Computed values

## YFe4Cu3O12 (space group Im-3), spins parallel
HSE results
largest spin moment on one atom: 1.057 μB

## Pb₄SSe₂Te (space group C2/m), +1.5% (001) biaxial strain
GGA-PBEsol results
energy relative to the unstrained cell: 3.732 meV/atom
mean in-plane stress, positive in tension: 1.383 GPa

## Rb₂Ag₂HfTe₄ (space group C2/m), +2% (001) biaxial strain
ωB97X results
calculated smallest direct gap: 4.973 eV

## Ba₂UMnO₆ (space group Fm3̄m)
r²SCAN results
volume: 15.1 Å³ per atom

## CaTcF6 (space group R-3)
r²SCAN results
remark: doubtful: the average over energy may be far from the value at the Fermi level itself, and can even change the other way
density of states within about 0.2 eV of the Fermi level: 1.928 states/eV per atom

## ZnInBiTe (space group R3m)
GGA-PBEsol results
volume: 33.0 Å³ per atom

## AtIBr₂ (space group Cmc2₁)
MGGAC results
calculated smallest direct gap: 1.463 eV

## HfZrSn2S8 (space group P2/m), +2.25% shear strain between [100] and [010]
HSE06+D3 results
mean distance to the nearest neighbour: 2.527 Å
shortest distance from S to its first shell of neighbours: 2.521 Å
longest distance from S to its first shell of neighbours: 2.607 Å

## Fe4RhPd2Ni (space group P4/mmm)
GGA-PBEsol results
density: 9.926 g/cm³
mean distance to the nearest neighbour: 2.584 Å
lattice constant a: 5.245 Å
lattice constant c: 3.635 Å
mean distance from the Rh site to its 12 nearest neighbours: 2.623 Å

## PtGe2O4 (space group P21/c)
HSE results
calculated band gap: 1.51 eV

## Sn₂O₃H₂ (space group R3̄)
PET-MAD-S 1.6+D3(BJ) (machine-learned potential) results
volume: 12.9 Å³ per atom

## Ti₂CoVSi₂ (space group R3m)
r²SCAN results
density: 5.067 g/cm³
mean distance to the nearest neighbour: 2.429 Å
lattice constant a: 4.050 Å
lattice constant c: 18.12 Å
mean distance from the V site to its 7 nearest neighbours: 2.523 Å

## InBi (indium monobismuthide) (space group P4/nmm), [110] axis strained uniaxially by +1%
HSE results
calculated band gap: 0.00 eV

## HfVO₄ (space group I4₁md)
GGA-PBEsol results
density of states within about 0.4 eV of the Fermi level: 0.357 states/eV per atom
spin polarisation near the Fermi level: 93.79 %
largest spin moment on one atom: 0.990 μB

## Co3Au3In2 (space group Pm)
BEEF-vdW results
remark: doubtful: it includes the strain energy of another functional's geometry
energy of formation: 0.21 eV per atom

## RbO₃I (space group R3m)
r²SCAN results
volume: 18.6 Å³ per atom
observed: RbO3I (Pm-3m): volume 18.47 Å³/atom (diffraction)

## Ba₂Au₃Sn₄As (space group P4̄m2)
r2SCAN+SOC results
energy of formation: -0.62 eV per atom

## CaMgGa₂Al (space group I4̄m2)
GGA-PBEsol results
bulk modulus: 57 GPa

## MoWSi₄ (space group P4/nmm)
GGA-PBEsol results
density of states within about 0.4 eV of the Fermi level: 0.113 states/eV per atom

## Ga₄AlAs₂Sb₃ (space group Imm2)
GGA-PBEsol results
energy of formation: -0.19 eV per atom

## MnGa₂Al₆ (space group P6̄2m), [0001] axis strained uniaxially by -2%
r²SCAN results
lattice constant a: 7.142 Å
lattice constant c: 3.096 Å
density: 4.325 g/cm³
mean distance to the nearest neighbour: 2.531 Å
shortest distance from Ga to its first shell of neighbours: 2.669 Å
longest distance from Ga to its first shell of neighbours: 2.766 Å

## Ba2MnB2O6 (space group C2/m), spins ferromagnetic
vdW-DF-cx results
largest spin moment on one atom: 4.555 μB

## Cu₂HgSiSeTe₃ (space group Cm), Cm ordered phase, 50% dissimilar pairs
HSE results
calculated band gap: 0.00 eV

## Sc2Co3Ga (space group R-3m)
GGA-PBEsol results
volume: 13.7 Å³ per atom

## SrVMnP₂ (space group I4̄m2)
r²SCAN results
remark: doubtful; without LO-TO splitting
top optical phonon: 351 cm⁻¹

## C₂ClNO (space group P1̄), at 1.5 GPa
GLLB-SC results
remark: doubtful
hole mass (harmonic mean over directions): 5.269 m_e

## TaMoC2 (space group P-6m2), +2.25% shear strain between [0001] and [11-20]
HSE results
density of states within about 0.2 eV of the Fermi level: 0.368 states/eV per atom
mean Fermi velocity: 5.027 10⁵ m/s

## Si₅Ge₄Sn (space group Imm2)
r²SCAN results
volume: 22.4 Å³ per atom

## Al₃P₂As (space group C2/m), ordered variant in C2/m
PET-MAD-S 1.6 (machine-learned potential) results
transverse speed of sound in a polycrystal: 4.116 km/s
elastic Debye temperature: 530.2 K

## MgZn₅S₃Te₃ (space group P3m1), [112̄0] axis strained uniaxially by +0.75%
GGA-PBEsol results
mean transverse strain: -0.227 %

## ZnSe (zinc monoselenide) (space group P6₃mc), [112̄0] axis strained uniaxially by -1.6%
GGA-PBEsol results
lowest optical phonon at the zone centre (negative if imaginary): 20.50 cm⁻¹

## Zr4C2AsSe (space group P-6m2), on the lattice of Ti4C2AsSe
optB86b-vdW results
density of states within about 0.2 eV of the Fermi level: 0.369 states/eV per atom